DFT results

## AlGa3P4 in P-43m, +1.2% biaxial strain in the (001) plane
WC results
computed smallest direct gap: 1.425 eV

## Ta2O5 in I4/mmm
PBE results
volume: 19 Å³ per atom
experimental value: Ta2O5 (Pmmm): volume = 12.73 Å³/atom (diffraction)

## FeCo2NiB2 in Fmm2
PBEsol results
volume: 8 Å³ per atom

## NaCrO2 in C2/m, -1.5% biaxial strain in the (001) plane
mBJ results
hole mass (harmonic mean over directions): 3.024 m_e
largest spin moment on one atom: 2.715 μB

## K2Fe2ZnO4 (potassium iron zinc oxide) in C2/c
r²SCAN results
magnetic moment: 0.0 μB per atom

## Ga3AlAs3Sb in Pm
PBE results
remark: doubtful: it includes the strain energy of another functional's geometry
formation energy: -0.3 eV per atom

## Pb2P2O7 in P21/c, under biaxial strain of +1.5% in the (001) plane
PBEsol results
lattice constant a: 5.196 Å
lattice constant b: 10.31 Å
lattice constant c: 7.128 Å
density: 5.570 g/cm³
mean distance to the nearest neighbour: 1.663 Å
shortest distance from P to its first shell of neighbours: 1.518 Å
experimental value: unstrained Pb2P2O7 (P-1): density = 6.52 g/cm³

## Zr3PtS8 (zirconium platinum sulfide) in R-3m, under biaxial strain of -2% in the (11-20) plane
PET-OMat-S (machine-learned potential) results
energy relative to the unstrained cell: 4.706 meV/atom
mean in-plane stress, positive in tension: -1.728 GPa

## As4S4TeSe in Imm2, [100] axis strained uniaxially by +3%
LDA results
remark: doubtful: it relaxed to a cell whose proportions differ from the given one's by over 8%
energy relative to the unstrained cell: 5.937 meV/atom
uniaxial stress, positive in tension: 2.570 GPa

## TiMoSi4 (titanium molybdenum silicide) in Amm2
PBEsol results
remark: doubtful: it includes the strain energy of another functional's geometry
formation energy: -0.4 eV per atom

## Ge2Si in I-4m2, under biaxial strain of +2% in the (001) plane
HSE06@PBE results
computed smallest direct gap: 0.685 eV

## Li6TeO6 in R-3
PBE results
remark: doubtful
hole mass (harmonic mean over directions): 5.774 m_e